Computed values

## AgNi2Pt3 in P4/mmm
r2SCAN meta-GGA results
total magnetic moment per atom: 0.48 μB per atom

## CdK2O4Pb in I-42m
DFT (PBEsol) results
remark: doubtful
direction-averaged hole mass mh (harmonic mean): 2.942 mₑ

## F2Fe2OPb2S2 in I4/mmm, under biaxial strain of -3% in the (001) plane
PET-OMat-S (machine-learned potential) results
remark: without LO-TO splitting
ω_max(Γ): 621 cm^-1

## CuIn in P63/mmc
DFT-LDA results
computed E_gap: 0.00 eV

## PtW5 in Cmmm
EAM (force field) results
remark: doubtful: it relaxed to a cell whose proportions differ from the given one's by over 8%; without LO-TO splitting
ω_max(Γ): 216 cm^-1

## Mo4S7Te in R3m
DFT (PBEsol) results
min. optical phonon freq. at Γ (imag. as negative): 85.96 cm^-1

## CGa4O4 in I-4, uniaxial strain ε = +1% along [110]
r2SCAN meta-GGA results
εs: 7.8

## MgMoCu2 in P4/mmm
PET-OMAD-S (machine-learned potential) results
elastic stiffness constant C44: 105.2 GPa
Poisson's ratio (Voigt–Reuss–Hill average): 0.327
polycrystalline longitudinal sound velocity: 5.234 km s⁻¹
aggregate shear-wave velocity VS: 2.654 km s⁻¹
Debye characteristic temperature from elastic data: 369.0 K

## GaHf4Pb in I422, in the unit cell of Hf4AlPb
r2SCAN meta-GGA results
remark: without LO-TO splitting
ω_max(Γ): 241 cm^-1

## HgMn3Te4 in R3m
MACE-MPA-0 (machine-learned potential) results
remark: not the ground state
GH: 13.34 GPa
Young's modulus (Voigt–Reuss–Hill average): 36.11 GPa
elastic stiffness constant C11: 64.63 GPa
elastic stiffness constant C12: 34.05 GPa
elastic stiffness constant C13: 27.65 GPa
elastic stiffness constant C33: 61.56 GPa

## NaGaGeO4 in I-4
DFT (PBEsol) results
direction-averaged hole mass mh (harmonic mean): 2.679 mₑ
GH: 23.07 GPa
Young's modulus (Voigt–Reuss–Hill average): 59.59 GPa
elastic stiffness constant C11: 90.82 GPa
elastic stiffness constant C12: 32.62 GPa

## B19 PtV
OFR2 results
formation energy: -0.58 eV per atom

## Al2EuNiZn in I4mm
DFT (PBEsol) results
density: 6.147 g/cc
mean NN distance: 2.537 Å
lattice parameter a: 4.091 Å
lattice parameter c: 10.65 Å
⟨dNN⟩ (Eu site, 16-fold coordination): 3.247 Å

## rock-salt strontium oxide in Fm-3m, uniaxial strain ε = -0.5% along [110]
r2SCAN meta-GGA results
computed minimum direct band gap: 3.836 eV
measured: SrO (Fm-3m): smallest direct gap = 5.79 eV (at X, at an unstated temperature, by optical measurements, on a single crystal)

## GaMoW in I4mm, in the unit cell of TaMoGa
r2SCAN meta-GGA results
basal-plane ρλ: 10.04 10⁻¹⁶ Ω m²
ρ × λ parallel to the c axis: 7.371 10⁻¹⁶ Ω m²

## C2Mo2Zr in Immm
r2SCAN meta-GGA results
formation energy: -0.45 eV per atom

## ZrRuNiMg in F-43m
r2SCAN meta-GGA results
formation energy: -0.36 eV per atom

## Cu2Ge4NbV in P4mm
PET-OMAD-S (machine-learned potential) results
bulk modulus: 141 GPa

## CuGa2Pd in P4/mmm
r2SCAN meta-GGA results
electronic density of states near the Fermi level (within about 0.2 eV): 0.206 states/eV per atom
average vF: 11.75 10⁵ m/s

## Cs2LiNaSe2 in P-4m2
PET-OMat-S (machine-learned potential) results
volume per atom: 32.6 Å³ per atom

## Si5Sn in I-4m2
GLLB-SC results
CBM effective mass: 0.29 mₑ

## C5Si4Sn in Imm2
GFN1-xTB (tight binding) results
remark: doubtful
direction-averaged hole mass mh (harmonic mean): 0.867 mₑ

## CdMg5O6 in P-3m1, in the unit cell of Mg5ZnO6
DD-r²SCANH results
computed minimum direct band gap: 6.100 eV

## As3In6NP2 in P3m1, under biaxial strain of -2% in the (0001) plane
DFT (PBEsol) results
volume per atom: 24.3 Å³ per atom